Calculated properties

[r2SCAN+rVV10, against HSE06's band edges] stannite Cu2ZnSiTe4, Cl_i center: defect's donor level, below the conduction-band bottom = 0.83 eV, defect's acceptor level, above the valence-band top = 0.43 eV, defect's deepest level, from the nearer band edge = 0.43 eV
[B3LYP] delafossite CuAlO2 (R-3m): volume = 10 Å³ per atom [experiment: volume = 10.04 Å³/atom (diffraction)]
[G0W0 from r2SCAN] Sc(SeO3)Cl (Pnma): calculated band gap by G0W0 = 6.62 eV
[r2SCAN+U] VMo2O6 (Pmn21): largest atomic moment = 1.10 μB, magnetisation = 0.59 T, size of the spin polarisation at Fermi level = 100 %, lead of parallel spins over the best other order = 23.8 meV per magnetic atom
[r2SCAN] Li2Ba4Cd3P6 (Cmcm): electronic permittivity by r2SCAN = 9.44
[r2SCAN] MgPdTe (F-43m), (110) surface: work function = 3.9 eV
[r2SCAN] MgTiN2 (R-3m): mean electron mass = 0.49 electron masses
[r2SCAN] Zr2RuOs (Fm-3m), (110) surface plane: adsorption energy of H by r2SCAN = -1.246 eV